{"compound": "rhombohedral Sc₂S₃", "space_group": "R3̄c", "method": "EV93", "mean electronic relative permittivity": 7.601, "long-wavelength refractive index (mean over directions)": 2.757, "birefringence (extraordinary less ordinary index)": 0.031}
{"compound": "MoSe2", "space_group": "P-6m2", "experimental value": "MoSe2 (P-6m2): optical gap = 1.64 eV (film, 1 layer, 12 K, micro-photoluminescence)", "method": "r2SCAN+rVV10", "calculated band gap [eV]": 1.3}
{"compound": "orthorhombic Cu₂SnTe₃", "space_group": "Imm2", "method": "DFT (r2SCAN)", "volume [Å³/atom]": 29}
{"compound": "monoclinic Cs₂SrPb₂Se₄", "space_group": "C2/m", "system": "-1.5% biaxial strain in the (001) plane, other dimensions held", "method": "DFT (r2SCAN)", "lowest optical phonon at the zone centre (negative if imaginary) [cm⁻¹]": 29.36, "mean electronic relative permittivity": 5.532, "long-wavelength refractive index (mean over directions)": 2.352}